| compound | space group | functional | average volume per atom [Å³/atom] | observed |
|---|---|---|---|---|
| NbWCl8 | C2 | r2SCAN+D3(BJ) | 23.5 | - |
| ordered Ge0.5Si0.5O2 | P2_1/c | GGA-PBEsol | 8.7 | - |
| ordered In0.6Al0.4P0.6Sb0.4 | Cm | PET-OMat-S (machine-learned potential) | 27.8 | - |
| Co5 Mo1 Ti6 | Cmmm | r2SCAN meta-GGA | 13.3 | - |
| Co4 Rh1 | I4/mmm | PET-OMat-S (machine-learned potential) | 11.6 | - |
| Cs2NiCl5 | I4mm | r2SCAN meta-GGA | 33.0 | - |
| Br1 Cl5 Rb2 Ru1 | I4mm | r2SCAN meta-GGA | 28.3 | - |
| strontium nickelate | P6_3mc | PET-OMAD-S+D3(BJ) (machine-learned potential) | 11.4 | - |
| Al2 As5 B2 Ga2 P1 | C2 | r2SCAN meta-GGA | 19.2 | - |
| Ca4GeTe3S2 | P1 | PET-OMAD-S (machine-learned potential) | 27.3 | - |
| fergusonite gadolinium niobate | - | PET-OMat-S (machine-learned potential) | 13.1 | - |
| Ga3N2P | P3m1 | GGA-PBEsol | 14.0 | - |
| Cd2 Hg1 Te6 Zn3 | Cm | r2SCAN meta-GGA | 31.9 | - |
| Cu2Sn3 | P63/mmc | BEEF-vdW | 22.1 | - |
| Ge2BiSb3Te8 | Cm | rev-vdW-DF2 | 32.1 | - |
| PdIn | Pm-3m | r2SCAN-L | 17.8 | - |
| aluminum diboride | P6/mmm | r2SCAN meta-GGA | 8.4 | - |
| mercuric sulfide | C2 | PET-MAD-S 1.6+D3(BJ) (machine-learned potential) | 23.9 | HgS (F-43m): volume 25.05 Å³/atom (diffraction) |
| Au1 Cu1 In1 Y1 | F-43m | PET-MAD-S 1.6 (machine-learned potential) | 19.7 | - |
| Ba2 H2 Se1 | P-3m1 | HSE06 hybrid DFT | 27.3 | - |
| SrAgZnSi2 | I-4m2 | r2SCAN meta-GGA | 19.6 | - |
| ordered BaSe0.8Te0.2 | Immm | GGA-PBEsol | 36.4 | - |
| CoTaNbSe6 | Cm | r2SCAN+rVV10 | 21.7 | - |
| Al1 Ga2 Ru3 | Cmmm | r2SCAN+SOC | 13.4 | - |